DFT results

crystal & space group & case & theory & remark & top optical phonon [cm⁻¹] & lab value \\
\hline
matlockite-type BaFI & P4/nmm & - & GGA-PBEsol & without LO-TO splitting & 244 & - \\
In4AlP5 & R3m & - & PET-OMat-S (machine-learned potential) & without LO-TO splitting & 424 & - \\
Cs2LiLaI6 & Fm-3m & - & SevenNet-0 (machine-learned potential) & without LO-TO splitting & 143 & - \\
tetragonal HfGeO$_4$ (hafnium germanate) & P$\bar{4}$2$_1$m, no. 113 & - & MACE-MPA-0 (machine-learned potential) & without LO-TO splitting & 780 & - \\
delafossite CuAlO2 & R-3m & - & GGA-PBEsol & without LO-TO splitting & 753 & highest zone-centre phonon = 767 cm⁻¹ (delafossite, powder, Raman spectroscopy) \\
cubic SrTiO$_3$ (STO) & Pm$\bar{3}$m, no. 221 & at the lattice parameters of SrZrO$_3$ & GGA-PBEsol & without LO-TO splitting & 414 & unstrained SrTiO3 (cubic perovskite, Pm-3m): highest zone-centre phonon = 544 cm⁻¹ (single crystal, 300 K, infrared ellipsometry) \\
tetragonal SrCaO$_4$ & I422, no. 97 & +3% [001] uniaxial strain & CHGNet 0.3.0 (machine-learned potential) & without LO-TO splitting & 827 & - \\
tetragonal MoWO$_6$ & P4cc, no. 103 & -0.5% (100) biaxial strain & r²SCAN & without LO-TO splitting & 1056 & - \\
SrCd2F6 & P-3m1 & - & SevenNet-l3i5 (machine-learned potential) & without LO-TO splitting & 343 & - \\
Zn3S2Se & I-4m2 & -1.5% biaxial strain in the (001) plane, other dimensions held & GGA-PBEsol & without LO-TO splitting & 335 & - \\
cubic Ta$_4$C & Pm$\bar{3}$m, no. 221 & - & MACE-MPA-0 (machine-learned potential) & without LO-TO splitting & 538 & - \\
LiAg7 & Fm-3m & - & MACE-MPA-0 (machine-learned potential) & without LO-TO splitting & 260 & - \\
rhombohedral InScN$_2$ & R$\bar{3}$m, no. 166 & - & DFT-LDA & without LO-TO splitting & 596 & - \\
InPt2 & Fd-3m & - & PET-OMAD-S (machine-learned potential) & without LO-TO splitting & 253 & - \\
trigonal Ni$_5$Co$_6$Mn & P3m1, no. 156 & - & PET-OMat-S (machine-learned potential) & without LO-TO splitting & 290 & - \\
trigonal GaInAs$_2$ & P3m1, no. 156 & -1.5% (0001) biaxial strain & GGA-PBEsol & without LO-TO splitting & 252 & - \\
normal spinel magnesium gallate & - & - & GGA-PBEsol & without LO-TO splitting & 679 & MgGa2O4 (alloy, Fd-3m): highest zone-centre phonon = 744 cm⁻¹ (Raman) \\
Sr2LaTaO6 & Pmm2 & - & SevenNet-0 (machine-learned potential) & without LO-TO splitting & 775 & - \\
VCoSi & F-43m & -2% biaxial strain in the (001) plane & GGA-PBEsol & without LO-TO splitting & 396 & - \\
orthorhombic Ni$_2$PdFe & Pmm2, no. 25 & - & PET-OMat-S (machine-learned potential) & without LO-TO splitting & 258 & - \\
hexagonal Mo$_2$VN$_3$ & P$\bar{6}$m2, no. 187 & - & MACE-MPA-0 (machine-learned potential) & without LO-TO splitting & 633 & - \\
orthorhombic TiZr$_2$SiO$_8$ & Cmm2, no. 35 & - & GGA-PBEsol & without LO-TO splitting & 812 & - \\
monoclinic ZnMg$_3$O$_4$ & C2/m, no. 12 & +1.5% (001) biaxial strain & rigid-ion Morse (force field) & without LO-TO splitting & 678 & - \\
C (carbon) & - & 2D sheet, +1.5% uniaxial strain along the shortest lattice vector & GGA-PBE & without LO-TO splitting & 1543 & - \\
PtCuTi & F-43m & - & EAM (force field) & without LO-TO splitting & 272 & - \\
titania-II & - & +1.6% [001] uniaxial strain & GGA-PBE & without LO-TO splitting & 780 & unstrained TiO2 (rutile, P42/mnm): highest zone-centre phonon = 826 cm⁻¹ (B2g, highest Raman-active mode) \\
monoclinic As$_2$Sb$_2$S$_3$Te$_3$ & Cm, no. 8 & - & PET-OMat-S (machine-learned potential) & doubtful: it relaxed to a cell whose proportions differ from the given one's by over 8%; without LO-TO splitting & 301 & - \\
hexagonal Ge$_3$Si$_3$N$_8$ & P$\bar{6}$, no. 174 & +1% (0001) biaxial strain & GGA-PBE & without LO-TO splitting & 940 & - \\
tetragonal tungsten disilicide & - & -2.25% biaxial strain in (100), no Poisson relaxation & GGA-PBE & without LO-TO splitting & 476 & WSi2 (I4/mmm): highest zone-centre phonon = 450 cm⁻¹ (film, Raman scattering) \\
tetragonal CuAl$_3$ & I4/mmm, no. 139 & - & PET-OMat-S (machine-learned potential) & without LO-TO splitting & 329 & - \\
wurtzite CdS & P63mc & at 3 GPa & GGA-PBE & without LO-TO splitting & 302 & CdS (F-43m): highest zone-centre phonon = 246 cm⁻¹ (film, 4.1 nm, 100 K, in situ resonant Raman) \\
MgO (magnesia) & - & +2% (001) biaxial strain & GGA-PBE & without LO-TO splitting & 412 & unstrained MgO (rocksalt, Fm-3m): highest zone-centre phonon = 396.5 cm⁻¹ (single crystal, 295 K, infrared reflectance) \\